| Compound | Symmetry | Case | lab value | Theory | Remark | Result |
|---|---|---|---|---|---|---|
| monoclinic ordered Mo0.75W0.25O3 | #8 | - | - | GLLB-SC | doubtful | conduction-band effective mass 1.02 m_0 |
| 1T''-niobium ditelluride | - | +2.25% strain along [010], no Poisson relaxation | - | SevenNet-l3i5 (machine-learned potential) | - | energy relative to the unstrained structure 2.527 meV/atom; uniaxial normal stress (compression negative) 1.246 GPa |
| orthorhombic VSe5 | #63 | moments aligned ferromagnetically | - | r²SCAN+D3(BJ) | doubtful | near-Fermi-level density of states (DOS, window half-width ≈ 0.4 eV) 0.158 states/eV per atom |
| half-Heusler MgCuSb | - | - | volume = 19.55 Å³/atom (diffraction) | PET-OMat-S (machine-learned potential) | - | V/N 20.2 Å^3/atom |